First-principles data

compound	symmetry	case	observed	functional	remark	result
Ir2Co	I4/mmm	-	-	PBEsol+DMFT	-	largest lasting moment of a d shell in the paramagnet 0.582 μB; largest instantaneous moment of a d shell 1.592 μB; mass enhancement of the quasiparticles 1.546
Al<sub>6</sub>P<sub>5</sub>As	C2	-	-	r²SCAN+D3(BJ)-ATM	-	mean electron effective mass 0.31 electron masses
ScPdCuSn	F-43m	-	-	PET-MAD-S 1.6 (machine-learned potential)	-	formation energy -0.65 eV per atom
Hf<sub>4</sub>NiAl	P4/mcc	(101) slab, t<sub>film</sub> = 6.1 Å	-	DFT-LDA	doubtful: it includes the strain energy of another functional's geometry	surface energy 2.26 J/m²
SnGe<sub>3</sub>	R3m	(11-20) slab, d<sub>slab</sub> = 4.2 Å, hydrogen termination	-	r2SCAN meta-GGA	-	electron affinity 3.11 eV
SrPb<sub>4</sub>Se<sub>5</sub>	Immm	(010) slab, t<sub>film</sub> = 6.1 Å	-	HSEsol	-	ionization potential 4.71 eV
Sr<sub>3</sub>Pd<sub>7</sub>Si<sub>2</sub>	C2/m	-	-	HSE06 hybrid DFT	-	density of states within about 0.4 eV of the Fermi level 0.310 states/eV per atom
Ti4CoAl3	Cm	(010) surface, 4.5 Å film	-	r²SCAN+rVV10	-	net magnetic moment 0.58 μB per atom
HfTi<sub>2</sub>B<sub>4</sub>	Immm	niobium-on-titanium substitution, site fraction 1/10	-	rVV10	doubtful: it includes the strain energy of another functional's geometry	substitution energy 0.04 eV
Co2Pd2Ni	R3m	(11-20) surface, 6.5 Å film	-	r2SCAN meta-GGA	doubtful: it includes the strain energy of another functional's geometry	surface energy 1.78 J/m²
Mg<sub>6</sub>Pt<sub>2</sub>Ag	P-3m1	(10-10) slab, t<sub>film</sub> = 11.9 Å	-	r2SCAN meta-GGA	-	surface energy 1.13 J/m²
NiO	R-3m	germanium-on-oxygen substitution, site fraction 1/32	undoped NiO (R-3m): band gap = 4.0 eV (powder, O K-edge x-ray emission and absorption)	M08-HX	doubtful	calculated widest gap near the Fermi level 4.531 eV; calculated gap between filled and empty levels 4.531 eV
AsSe<sub>2</sub>	C2/m	2D slab, 5 ML	-	HSE12s	-	calculated band gap 1.17 eV
Ca<sub>3</sub>AuIn<sub>3</sub>Ge<sub>2</sub>	P31m	neutral boron interstitial, pure-element reservoirs, 27-atom supercell	-	PET-OMat-S (machine-learned potential)	-	formation energy 2.76 eV
zinc-blende MgSe	-	antimony-on-selenium substitution, site fraction 1/27	-	r2SCAN meta-GGA	-	lattice constant a 5.970 Å; mean distance from the doped site to its 4 nearest neighbours 2.763 Å; change in volume per atom 1.141 %
Mg<sub>3</sub>Nb<sub>2</sub>O<sub>8</sub>	C2/m	chlorine-on-oxygen substitution (next to 1 Nb), site fraction 1/16	-	TM	doubtful: it includes the strain energy of another functional's geometry	substitution energy 3.16 eV